DFT results

We ran PBE+D3(BJ) on tetragonal Mg1 O2 Sn1 in P4mm and found that its volume is 17.2 Å³/atom.
We ran DFT (PBEsol) on hexagonal Al1 Ga1 O6 Sc2 in P$\bar{6}$m2 and found that its elastic constant C13 is 144.4 GPa, its elastic constant C33 is 296.1 GPa, its elastic constant C44 is 118.2 GPa, its Poisson's ratio (Hill average) is 0.296, its longitudinal speed of sound in a polycrystal is 8.624 km/s and its transverse speed of sound in a polycrystal is 4.642 km/s.
When nitratine (sodium nitrate) is calculated with DFT (PBE), the lowest optical phonon at the zone centre (negative if imaginary) is 58.30 cm⁻¹.
When AgInPCl in P3m1 is calculated with revPBE, the volume is 28.6 Å³/atom.
When monoclinic Cr3 O12 W1 in Pm ((001) biaxial strain, ε = +3.6%) is calculated with rev-vdW-DF2, the longest distance from Cr to its first shell of neighbours is 1.589 Å and the strain normal to the (001) plane is -4.507 %.
When BiSbSeTe2 in Cm (+2% biaxial strain in the (001) plane, other dimensions held) is calculated with r²SCAN0, the calculated smallest direct gap is 1.284 eV.
We ran HSE06@PBE on trigonal Se in P3221 and found that its calculated smallest direct gap is 1.705 eV. In experiments on Se (P3221), the smallest direct gap is 1.95 eV (at an unstated temperature).
When monoclinic Hf4 Li1 Na1 O12 Sc2 in Pm is calculated with DFT (r2SCAN), the mean distance from the Sc site to its 8 nearest neighbours is 2.346 Å.
We ran PBE0@PBE on BaSrZr2O6 in P4/mmm (+0.75% biaxial strain in the (001) plane) and found that its calculated band gap is 5.72 eV.
When rhombohedral Ca1 I1 Mg1 P1 in R3m (in the unit cell of CaMgPBr) is calculated with PBE+D3(BJ), the calculated smallest direct gap is 2.287 eV.
We ran r²SCAN+rVV10 on Cr2OSI2 in Pmm2 (at 3 GPa) and found that its lattice constant a is 3.521 Å, its lattice constant b is 4.375 Å, its lattice constant c is 8.380 Å, its density is 5.220 g/cm³, its mean distance to the nearest neighbour is 2.344 Å and its shortest distance from Cr to its first shell of neighbours is 2.145 Å.
We ran DFT (PBEsol) on orthorhombic Hf2 O8 Ti1 Zr1 in C222 ((001) biaxial strain, ε = +1.5%) and found that its mean electron effective mass is 0.89 m_e.
We ran GFN1-xTB (tight binding) on rhombohedral C4 Si3 Zr1 in R3m (remark: doubtful: the cell is unstable against strain in DFT) and found that its elastic constant C11 is 319.5 GPa, its elastic constant C12 is 110.4 GPa, its elastic constant C13 is 81.86 GPa, its elastic constant C33 is 312.9 GPa and its elastic constant C44 is -15.34 GPa.
When orthorhombic Nb1 O5 Ta1 in Pmn2$_{1}$ is calculated with DFT (PBE), the longest distance from Ta to its first shell of neighbours is 2.189 Å.
We ran DFT (PBEsol) on trigonal Cr1 N6 Nb4 Ta1 in P3m1 (+0.8% [11$\bar{2}$0] uniaxial strain) and found that its volume is 10.3 Å³/atom.
When monoclinic CrPS$_{4}$ (chromium thiophosphate) in C2/m is calculated with optB88-vdW, the volume is 20.5 Å³/atom. In the lab, CrPS4 (C2) shows a volume of 20.16 Å³/atom (diffraction).